First-principles data

| formula | space group | case | experiment | method | remark | result |
|---|---|---|---|---|---|---|
| Hf2Cu2In | P42/mnm | - | - | r²SCAN | - | cell volume per atom 17 Å³/atom |
| As2Se3 | C2/m | - | - | r2SCAN+rVV10 | - | total magnetic moment per atom 0.0 μ_B/atom |
| ZnPd4 | R-3m | - | - | r²SCAN | - | cell volume per atom 15 Å³/atom |
| SnZnAg2SeS3 | Cm | - | - | r2SCAN+rVV10 | - | cell volume per atom 23 Å³/atom |
| Mo2Ga2C | P63/mmc | - | - | r²SCAN | - | mass density 7.89 g/cm3; energy relative to the most stable decomposition products 22 meV atom⁻¹; E_coh per atom 5.06 eV/atom; N(EF) 0.35 per eV per atom |
| SnRh7 | Fm-3m | - | - | r²SCAN | - | current spin polarization (I_maj − I_min)/(I_maj + I_min) 0.00 %; lowest intraband plasma frequency over all polarization directions 6.71 eV; plasma frequency maximized over polarization directions 6.71 eV; resistivity scaling figure of merit ρ0 × λ 5.8 10⁻¹⁶ Ω m²; ρλ along the best axis 5.8 10⁻¹⁶ Ω m²; ρ0λ along the worst transport axis 5.8 10⁻¹⁶ Ω m² |
| GaCu2Y3 (01-13) | P-3m1 | - | - | r2SCAN+rVV10 | - | work function 3.4 eV |
| sodium zirconium phosphate (10-14) | R-3c | - | - | r²SCAN | - | surface energy 1.0 J m⁻² |
| Bi2AuNi (11-20) | P-3m1 | nonmagnetic calculation | - | r²SCAN | - | work function 4.4 eV |
| Nb2Zn17 | R-3m | (0001) surface | - | r²SCAN | - | surface energy 1.0 J m⁻² |
| PtHg8Ag16Ge7O32 | P1 | - | - | r²SCAN | - | heat of formation -0.7 eV/atom |
| lead sulfide | Cmcm | start: r²SCAN | PbS (Fm-3m): band gap = 0.41 eV (direct) | GW (G0W0 from r2SCAN) | - | computed band-gap energy 1.7 eV |
| SnNi2 | P6_3/mmc | interstitial selenium atom | - | r²SCAN | for that concentration alone, with the framework broken | binding energy (BE) of one additional Se atom -1.82 eV |
| raspite-type lead tungstate | - | - | volume = 14.89 Å³/atom (diffraction) | r²SCAN | - | cell volume per atom 15 Å³/atom |
| TaScGe | I4/mmm | - | - | r²SCAN | - | heat of formation -0.6 eV/atom |
| Cd2CaP2 | P-3m1 | - | volume = 22.28 Å³/atom (diffraction) | HSE | - | cell volume per atom 22 Å³/atom |
| HfTi3C2 | R-3m | - | - | r²SCAN | - | mass density 6.84 g/cm3; E_coh per atom 6.66 eV/atom; N(EF) 0.61 per eV per atom |
| Zr5C3N2 (10-110) | R-3m | slab: large | - | r²SCAN | - | O adsorption energy (r2SCAN) -0.31 eV |
| PdCrTi2 | P4/mmm | - | - | r²SCAN | - | K0 150 GPa |
| Bi2RhNi | P-3m1 | - | - | r²SCAN | - | K0 112 GPa |
| ordered Cd0.125Zn0.875S | F-43m | - | - | r²SCAN | - | modulus of rigidity (G) 32 GPa; E 84 GPa |
| ordered Cd0.75Zn0.25Se | I-42m | - | - | r2SCAN+rVV10 | - | K0 57 GPa |
| BiAgKCl5 | C2/c | - | - | HSEsol | - | total magnetic moment per atom 0.0 μ_B/atom |
| low-temperature orthorhombic lanthanum cuprate | - | - | shear modulus = 62.92 GPa (ceramic, corrected to zero porosity), Young's modulus = 161.1 GPa (ceramic, corrected to zero porosity) | r²SCAN | - | modulus of rigidity (G) 64 GPa; E 166 GPa |
| Sc6Se2S | P2_1/c | - | - | r2SCAN+rVV10 | - | K0 77 GPa |
| AlCdAsSe (010) | Pca2_1 | against: water | - | HSE06, as a correction to r2SCAN+rVV10 | - | ionization energy (HSE06) 5.64 eV; E_vac − EC (HSE06) 3.38 eV |
| CaGaO4B | Ccc2 | - | - | HSE | - | computed minimum direct energy gap 5.87 eV; computed fundamental gap including spin–orbit effects 5.82 eV; mass density 3.24 g/cm3; energy relative to the most stable decomposition products -8 meV atom⁻¹ |
| Sc3GeC | Pm-3m | - | - | r²SCAN | - | total magnetic moment per atom 0.0 μ_B/atom |
| AcMg3Zn2 | P6/mmm | (11-20) surface | - | r²SCAN | - | r2SCAN molecular adsorption energy of CH4 -0.16 eV |
| W3O8 | Pbam | - | - | r2SCAN+U | - | mass density 8.07 g/cm3; energy relative to the most stable decomposition products 25 meV atom⁻¹; N(EF) 0.07 per eV per atom |
| Al2SeS2 | Cc | - | - | r²SCAN | - | self-trapping energy EST of a hole 0.13 eV; ε_STH − ε_VBM 0.60 eV |
| Cd4OS3 | Pmn2_1 | - | - | r²SCAN | - | cell volume per atom 23 Å³/atom |